DFT results

Formula & Space group & Functional & Theoretical energy gap [eV] & experiment \\
\hline
Ge1 Na2 Se3 & P2$_1$/c & DD-r2SCANH with spin-orbit coupling & 3.3 & band gap 2.6 eV (absorption edge in optical transmission) \\
B2 O6 Sr1 Zr1 & R$\bar{3}$ & HSE06 hybrid DFT & 6.5 & - \\